First-principles data

[HSE06@PBE] Sb₂SeTe₂ in R3m: calculated E_gap = 0.2 eV; vs measured: Sb2SeTe2 (alloy, R-3m): band gap 0.24 eV (300 K, infrared transmission)
[PBEsol+D3(BJ)] 1T-SnSe2 in P-3m1, sheet, 2 layers: direction-averaged hole mass mh (harmonic mean) = 0.323 mₑ
[PET-MAD-S 1.6 (machine-learned potential)] Ti₂Zr₂HfN₅ in Immm: formation enthalpy = -1.9 eV per atom
[DFT (PBEsol)] ScGe2NbO8 in I-4m2: elastic tensor component C33 = 447.4 GPa, elastic tensor component C44 = 84.87 GPa, highest Gamma-point phonon wavenumber of the calculated cell = 895.7 cm-1, Poisson's ratio (Voigt–Reuss–Hill average) = 0.319, longitudinal sound velocity vl (polycrystalline) = 7.932 km s⁻¹, polycrystalline transverse sound velocity = 4.092 km s⁻¹
[DFT (PBE)] ZnMgO₂ in Ama2: unit-cell parameter a = 6.572 angstrom, b lattice parameter = 7.901 angstrom, lattice parameter c = 7.904 angstrom
[WC] NbTiSi₂ (010) in Cmmm, 6.7 Å thick layer (remark: doubtful: it includes the strain energy of another functional's geometry): surface energy γ = 1.6 J/m^2
[SevenNet-l3i5 (machine-learned potential)] AlBa₂As in Amm2: B0 = 23 GPa
[optB88-vdW] WTaO₄ in P-6m2, tantalum-site vanadium, on 1 of 4 sublattice sites: electronic density of states near the Fermi level (within about 0.4 eV) = 0.210 states/eV per atom, spin polarisation near the Fermi level = -24.85 %, total spin magnetic moment of the cell = 2.417 μ_B, maximum atom-resolved spin moment = 1.373 μ_B